{"formula": "1:2 ordered perovskite barium magnesium niobate", "xc": "HSE06", "computed minimum direct band gap [eV]": 4.48}
{"formula": "FeAsS", "sg": "P21/c", "xc": "HSE06", "computed minimum direct band gap [eV]": 1.66, "experiment": "band gap = 0.78 eV"}
{"formula": "gallium(III) sulfide", "sg": "No. 166", "xc": "HSE06", "computed minimum direct band gap [eV]": 1.44, "experiment": "Ga2S3 (Cc): band gap = 3.2 eV"}
{"formula": "cubic lead hafnate", "sg": "No. 221", "xc": "HSE06", "computed minimum direct band gap [eV]": 3.51, "experiment": "PbHfO3 (perovskite, Pbam): band gap = 3.4 eV (optical measurement)"}
{"formula": "Gd-211 (Gd211)", "xc": "HSE06", "computed minimum direct band gap [eV]": 3.74}
{"formula": "HfNiPb", "sg": "No. 216", "xc": "r²SCAN", "computed minimum direct band gap [eV]": 1.47}
{"formula": "Ba3Bi2O8", "sg": "No. 166", "xc": "HSE06", "computed minimum direct band gap [eV]": 3.06, "crystal density [g/cm^3]": 6.56, "formation energy with respect to competing phases [meV atom⁻¹]": 82}
{"formula": "mercury ferrite", "sg": "No. 227", "xc": "r2SCAN+U+rVV10", "computed minimum direct band gap [eV]": 1.39}
{"formula": "BeCu2GeSe4", "sg": "No. 82", "xc": "HSE06+D3", "computed minimum direct band gap [eV]": 1.72, "computed band-gap energy (incl. SOC) [eV]": 1.55, "crystal density [g/cm^3]": 5.58, "formation energy with respect to competing phases [meV atom⁻¹]": -13}
{"formula": "AuPSr2", "sg": "No. 166", "xc": "r2SCAN+rVV10", "computed minimum direct band gap [eV]": 0.62}
{"formula": "silver selenate", "sg": "No. 70", "xc": "HSE06", "computed minimum direct band gap [eV]": 2.07, "computed band-gap energy (incl. SOC) [eV]": 2.05}
{"formula": "SrAl2Sb2O7", "sg": "R32", "xc": "HSE06", "computed minimum direct band gap [eV]": 4.67}
{"formula": "BaCa2Cl6", "sg": "No. 162", "xc": "HSE06", "computed minimum direct band gap [eV]": 7.03}
{"formula": "O2SSb2", "sg": "No. 58", "xc": "HSE06", "computed minimum direct band gap [eV]": 2.05, "crystal density [g/cm^3]": 5.90, "formation energy with respect to competing phases [meV atom⁻¹]": 139}
{"formula": "copper metavanadate", "sg": "No. 2", "xc": "HSE06", "computed minimum direct band gap [eV]": 3.73}
{"formula": "cesium lead iodide dibromide", "sg": "No. 127", "xc": "HSE06", "computed minimum direct band gap [eV]": 2.15}